First-principles data

Task: estimate the r²SCAN result for intermetallic Ti6SnBi in No. 38.
Answer: electric field gradient Vzz at Sn 3.50 ×10²¹ V/m², ηQ(Sn) 0.60, electric field gradient Vzz at Bi 8.10 ×10²¹ V/m², ηQ(Bi) 0.01, magnitude of the Bi quadrupole coupling constant 82.6 MHz and position of the highest-frequency peak in the bismuth NQR spectrum 13.8 MHz

Q: What does r²SCAN give for palladium bismuth arsenide (Pd7BiAs2) in No. 139 (remark: elastically unstable)?
A: The calculated density is 10.8 g/cm^3.

Task: estimate the r2SCAN+rVV10 result for cesium holmium neptunium selenide (Cs2Ho2NpSe6) in No. 12.
Answer: Np spin moment magnitude (with SOC, without 4f moments) 2.91 μ_B

Q: What does r2SCAN + spin-orbit coupling give for AgC12N2H8Cl in No. 5?
A: The valence-band spin-splitting energy is 0.00 meV, the valence-band linear Rashba/Dresselhaus spin-splitting coefficient is 0.13 eV Å and the conduction-electron spin splitting is 0.00 meV.

Q: What does r2SCAN+rVV10 give for thallium gadolinium zinc sulfide (TlGdZnS3) in No. 63?
A: The cell volume per atom is 24.4 Å³/atom.

Q: What does r²SCAN give for scandium silicide (Sc2Si) in No. 62?
A: The second-order elastic constant C11 is 134 GPa, the second-order elastic constant C12 is 55.8 GPa, the second-order elastic constant C13 is 50.5 GPa, the second-order elastic constant C22 is 131 GPa, the second-order elastic constant C23 is 58.3 GPa and the second-order elastic constant C33 is 170 GPa.

Q: What does r2SCAN+U+rVV10 shifted to the HSE06 gap give for thallium lead chromium chloride (TlPbCrCl6) in No. 149?
A: The no(589 nm) is 2.04 and the real part of the refractive index for E ∥ c at 589 nm is 1.99.

Q: What does r2SCAN+rVV10 give for CoTeI in Pmmn?
A: The density of states at the Fermi level with spin-orbit coupling is 0.27 per eV per atom.

Task: estimate the r²SCAN result for intermetallic Ta2NbIr in No. 225.
Answer: shear modulus G 115 GPa, Young modulus 299 GPa, Poisson's ratio 0.30, calculated density 16.1 g/cm^3, bulk modulus 249 GPa and universal elastic anisotropy index 0.27

Task: estimate the r²SCAN result for Ca3S2Se in No. 71.
Answer: per-atom electron population of the occupied Se(4p) states 5.4, occupied Se 4p band centre relative to the VBM -1.37 eV, per-atom electron population of the occupied S(3p) states 5.4 and occupied S 3p band centre relative to the VBM -1.61 eV

Q: What does r2SCAN+rVV10 give for Ge4SbTe5 in No. 71?
A: The real relative permittivity (n² − k²) at 633 nm is -34 and the ε″(633 nm) is 33.

Task: estimate the HSE06 result for indium bromide (InBr) in No. 63.
Answer: calculated band-gap energy 1.21 eV
When InBr (Cmcm) is measured, the band gap is 2.13 eV (an indirect exciton gap, at 2 K, by wavelength-modulated absorption, on a single crystal).